Within DFT-PBEsol, BaCoRhGe2 (No. 119) is found to have a resistivity times mean free path, ρλ (in the basal plane) of 33.60 10⁻¹⁶ Ω m², a resistivity times mean free path, ρλ (along c) of 21.04 10⁻¹⁶ Ω m², a Poisson's ratio (Hill average) of 0.251, a longitudinal speed of sound in a polycrystal of 4.176 km/s, a transverse speed of sound in a polycrystal of 2.406 km/s and an elastic Debye temperature of 294.6 K.
Within DFT-r2SCAN, Ca4OS3 (No. 31) (sheared by +2.4% between the [100] and [010] axes) is found to have an energy relative to the unstrained cell of 0.110 meV/atom and a shear stress of 0.058 GPa.
BBr3 (No. 176) (at a pressure of 1 GPa) was studied in GLLB-SC, where its computed smallest direct gap equals 6.410 eV.
BaLaCuSe3 (No. 63) was studied in PBEsol0 (remark: without LO-TO splitting), where its highest zone-center phonon frequency equals 192 cm-1.
Within DFT-HSE06, In4AlSb4As (Imm2) is found to have a computed band gap of 0.47 eV.
Within HISS, rhombohedral Bi2Te3 is found to have a computed band gap of 0.98 eV. Measurements on it find a band gap of 0.13 eV (rhombohedral tetradymite, earlier experiments).
Within DFT (LDA), Pb2CdSnTe4 (P4mm) (remark: doubtful: it includes the strain energy of another functional's geometry) is found to have a formation energy of -0.26 eV/atom.
BaLa2O4 (No. 227) was studied in PET-OMat-S (machine-learned potential) (remark: without LO-TO splitting), where its highest zone-center phonon frequency equals 467 cm-1.
Within PBEsol+SOC, NiPtF6 (No. 148) is found to have a largest spin moment on one atom of 1.619 μB and a largest orbital moment on one atom, in size of 0.124 μB.
Within DFT-PBEsol, Zr8Fe3Ge (No. 89) is found to have an elastic constant C13 of 89.17 GPa, an elastic constant C33 of 135.3 GPa, an elastic constant C44 of 18.46 GPa, a largest spin moment on one atom of 1.163 μB, a Poisson's ratio (Hill average) of 0.395 and a longitudinal speed of sound in a polycrystal of 4.485 km/s.
Within DFT-PBEsol, CaAuO2 (No. 12) (in the unit cell of SrAuO2) is found to have a computed smallest direct gap of 1.688 eV.
Within r2SCAN+D3(BJ)-ATM+SOC, FrAu2CuSe2 (C2/m) (-1% uniaxial strain along [010]) is found to have a volume of 30.9 Å³/atom.
Within DFT-r2SCAN, Ba2Tl2O5 (No. 46) is found to have a lowest optical phonon at the zone centre (negative if imaginary) of -280.3 cm⁻¹.
BaPbGa2Al2Se8 (No. 89) was studied in r2SCAN+rVV10, where its volume equals 27.2 Å³/atom.
Within DFT (LDA), AlSiP (No. 160) (biaxially strained by +1.5% in the (11-20) plane) is found to have an energy relative to the unstrained cell of 5.250 meV/atom and a mean in-plane stress, positive in tension of 2.728 GPa.
L12 TiRh3 (uniaxial strain ∥ [111]: +1.5%) was studied in HSE03, where its density of states within about 0.2 eV of the Fermi level equals 0.660 states/eV per atom, its mean Fermi velocity equals 5.202 10⁵ m/s, its energy relative to the unstrained cell equals 4.190 meV/atom and its uniaxial stress, positive in tension equals 6.425 GPa.